With SevenNet-0 (machine-learned potential), we obtain for 3C-silicon carbide [F-43m, #216] a Vickers hardness (empirical estimate) of 17.99 GPa, a longitudinal speed of sound in a polycrystal of 10.72 km/s, a transverse speed of sound in a polycrystal of 6.128 km/s and an elastic Debye temperature of 926.0 K. In experiments on it, the microindentation hardness is 25.5 GPa (β), the longitudinal speed of sound is 11.2 km/s (cubic) and the Debye temperature is 1200 K (3C, 300 K). In experiments on SiC (phase not stated), the transverse speed of sound is 7.57 km/s (typical polycrystalline ceramic, density 3.16 g/cm3). Calculations on zinc-blende InSb [F-43m] with PET-OMat-S (machine-learned potential) yield a Vickers hardness (empirical estimate) of 2.471 GPa, a longitudinal speed of sound in a polycrystal of 3.320 km/s, a transverse speed of sound in a polycrystal of 1.744 km/s and an elastic Debye temperature of 175.0 K. In experiments on InSb (F-43m), the Vickers hardness is 2.2 GPa (sphalerite, 50 g load), the longitudinal speed of sound is 3.4 km/s, the transverse speed of sound is 1.91 km/s (293 K) and the Debye temperature is 200 K (zincblende, from elastic constants). Calculations on cubic Al4SbAs3 [P-43m, #215] with PET-MAD-S 1.6 (machine-learned potential) yield a Vickers hardness (empirical estimate) of 5.545 GPa, a longitudinal speed of sound in a polycrystal of 5.359 km/s, a transverse speed of sound in a polycrystal of 3.089 km/s and an elastic Debye temperature of 351.5 K. Calculations on Ge5C3 [P-43m] with GFN1-xTB (tight binding) yield a Vickers hardness (empirical estimate) of 10.14 GPa, a longitudinal speed of sound in a polycrystal of 6.231 km/s, a transverse speed of sound in a polycrystal of 3.522 km/s and an elastic Debye temperature of 469.7 K. With r2SCAN+rVV10, we obtain for SC16 gallium(III) arsenide [Pa-3, #205] a Vickers hardness (empirical estimate) of 7.933 GPa, a longitudinal speed of sound in a polycrystal of 5.006 km/s, a transverse speed of sound in a polycrystal of 3.018 km/s and an elastic Debye temperature of 361.1 K. When GaAs (F-43m) is measured, the longitudinal speed of sound is 5.24 km/s, the transverse speed of sound is 3.35 km/s (single crystal, 300 K, piezoelectrically active shear mode) and the Debye temperature is 344 K (0 K). When GaAs (sphalerite, F-43m) is measured, the Knoop hardness is 7.5 GPa (single crystal, 25 g load, varies with orientation). With GFN1-xTB (tight binding), we obtain for diamond-cubic Ge [Fd-3m] a Vickers hardness (empirical estimate) of 5.131 GPa, a longitudinal speed of sound in a polycrystal of 4.818 km/s, a transverse speed of sound in a polycrystal of 2.621 km/s and an elastic Debye temperature of 300.2 K. Experiment gives Ge (Fd-3m) a Knoop hardness of 780 kgf/mm² (diamond, 300 K), a longitudinal speed of sound of 5400 m/s (low frequency), a transverse speed of sound of 3.1 km/s (293 K) and a Debye temperature of 374 K (compiled low-temperature limit). With PBE, we obtain for cubic Sn5Si3 [P-43m, #215] a Vickers hardness (empirical estimate) of 4.576 GPa, a longitudinal speed of sound in a polycrystal of 4.379 km/s, a transverse speed of sound in a polycrystal of 2.547 km/s and an elastic Debye temperature of 270.4 K. Calculations on gallium antimonide (GaSb) with RPBE+D3 (remark: doubtful) yield a Vickers hardness (empirical estimate) of 4.378 GPa, a longitudinal speed of sound in a polycrystal of 4.015 km/s, a transverse speed of sound in a polycrystal of 2.321 km/s and an elastic Debye temperature of 248.1 K. As measured, it has a Knoop hardness of 4.39 GPa (single crystal), a longitudinal speed of sound of 4.26 km/s (298 K), a transverse speed of sound of 2.52 km/s and a Debye temperature of 269 K (from the low-temperature elastic constants, on a single crystal).